According to PBEsol, Mn3HgS3Se (space group Pm) has an average Mn-site bond length (4 nearest neighbors) of 2.429 Å.
According to PBE, MgZrIr6Si4 (space group P6/mmm) has a density of 11.98 g/cm3, an average nearest-neighbour interatomic distance of 2.544 Å, a unit-cell parameter a of 5.467 Å, a c of 7.397 Å and an average Mg-site bond length (20 nearest neighbors) of 3.304 Å.
Experiment gives unstrained AlAs (F-43m) a static permittivity of 10.06 (300 K). According to PBEsol, WZ aluminium arsenide (-2.4% axial strain in the [11-20] direction) has an ε(0) of 11.5.
According to PBE, ordered Hf0.5Ti0.5Si (space group P2_1/m) (+3.38% [010]/[100] shear strain) has a computed Eg of 0.00 eV.
Experiment gives ScAlO3 (perovskite, Pnma) a density of 4.28 g/cm³. At the PBE level, scandium orthoaluminate (space group R3c) shows a density of 3.950 g/cm3, an average nearest-neighbour interatomic distance of 1.931 Å, a unit-cell parameter a of 5.111 Å, a c of 13.37 Å and an average Al-site bond length (6 nearest neighbors) of 1.949 Å.
At the LDA level, Sr2LuNbO6 (space group P4/mmm) (remark: doubtful: the gap is so narrow that the bands may be inverted) shows a CBM effective mass of 0.43 m0.
According to EAM (force field), CoAg (space group P-6m2) (-3.6% axial strain in the [11-20] direction) has a ΔE vs. the undeformed cell of 9.492 meV/atom and an applied uniaxial stress (σ > 0 for tension) of -6.198 GPa.
At the r2SCAN level, TaNbW2O8 (space group Cmm2) (+1% biaxial strain in the (010) plane) shows a unit-cell parameter a of 7.040 Å and a c of 5.746 Å.
At the PW91 level, Ga3N2As (space group P6_3mc) (in the unit cell of Ga3N2P) shows a density of states within about 0.4 eV of the Fermi energy of 0.095 states/eV per atom.
Measurements on MnPt3 (Pm-3m) at ambient pressure find a volume of 14.80 Å³/atom (diffraction). At the PBE level, Cu3Au-type MnPt3 (external pressure of 3 GPa) shows a mean atomic volume of 14.9 Å^3/atom.
At the PET-MAD-S 1.6 (machine-learned potential) level, ordered PbSi1.5Ge2.5 (space group I-4m2) shows a G_Hill of 31.55 GPa, a Hill-averaged Young's modulus of 80.79 GPa, an elastic constant C11 of 107.7 GPa, an elastic constant C12 of 33.53 GPa, an elastic constant C13 of 44.68 GPa and an elastic constant C33 of 90.52 GPa.
At the r2SCAN level, a sheet of SnSeTe (+3.6% biaxial strain in its plane) (remark: doubtful) shows an E_vac − E_CBM of 5.32 eV.